[WC] KVSe2 (P63/mmc): average electron effective mass = 1.02 m_0
[PBEsol] CdSiN2 (I-42d), +2.4% biaxial strain in the (001) plane, other dimensions held: average electron effective mass = 0.28 m_0
[HSE06] Al6Ge5 (R-3c): calculated bandgap = 0.85 eV
[r²SCAN] MnPb4 (Fmmm) (remark: not the ground state): a-axis length = 6.709 angstrom, b lattice parameter = 6.728 angstrom, lattice constant c = 13.16 angstrom, mass per unit volume = 9.884 g/cm³, mean nearest-neighbour (NN) spacing = 2.929 angstrom, minimum first-shell distance around Pb = 2.929 angstrom
[PBEsol] GaAl6BN8 (P3m1), on the lattice of InAl6BN8: hole eff. mass (directional harmonic avg.) = 0.718 m_0
[MACE-MPA-0 (machine-learned potential)] SrV10O15 (Cmce), +2% uniaxial strain along [010]: volume per atom = 11.5 Å³ per atom [lab value: unstrained SrV10O15 (Cmce): volume = 10.29 Å³/atom (diffraction)]
[rev-vdW-DF2] beta-TeO2 (Pbca): calculated bandgap = 2.05 eV [lab value: optical gap = 3.7 eV (optical absorption)]
[PBEsol] Co3Pt3Cu (Cm): volume per atom = 12.8 Å³ per atom
[r²SCAN] NbO (P4/nmm): DOS near E_F (about ±0.2 eV) = 0.706 states/eV per atom, average electron speed at the Fermi level = 3.362 10⁵ m/s
[LDA (VWN)] Cr3Co (Pm-3n): total magnetic moment per atom = 0.24 μ_B/atom
[HSE06+D3] CSe2 (Pnma): mass per unit volume = 2.813 g/cm³, mean nearest-neighbour (NN) spacing = 1.688 angstrom, a-axis length = 9.273 angstrom, b lattice parameter = 7.147 angstrom, lattice constant c = 6.055 angstrom, average Se-site bond length (first coordination sphere) = 1.688 angstrom
[MS1] Ti5WRu4 (P4/mmm): DOS near E_F (about ±0.2 eV) = 0.429 states/eV per atom
[PBEsol] MoNi5Si6 (P4mm): volume per atom = 11.8 Å³ per atom
[r²SCAN] TiWNiAl5 (P2), +3% uniaxial strain along [010]: volume per atom = 14.8 Å³ per atom
[HSE06] Hg2MgZnSe4 (Aem2): mass per unit volume = 6.213 g/cm³, mean nearest-neighbour (NN) spacing = 2.537 angstrom, a-axis length = 8.472 angstrom, b lattice parameter = 8.501 angstrom, lattice constant c = 11.97 angstrom
[Stillinger-Weber (force field)] Zn6Hg2S6TeSe (Imm2), +1.6% biaxial strain in the (001) plane, other dimensions held: energy difference ΔE with respect to the unstrained lattice = 5.972 meV/atom, half-trace of the in-plane stress tensor (compression negative) = 2.566 GPa